First-principles data

According to HSE06, argutite (GeO2) has a computed least direct gap of 3.82 eV. Measurements on GeO2 (P42/mnm) find a band gap of 4.68 eV (rutile, 10 K, optical absorption).
According to HSE06, Li2MoBr6 (space group R-3) has a computed least direct gap of 1.25 eV.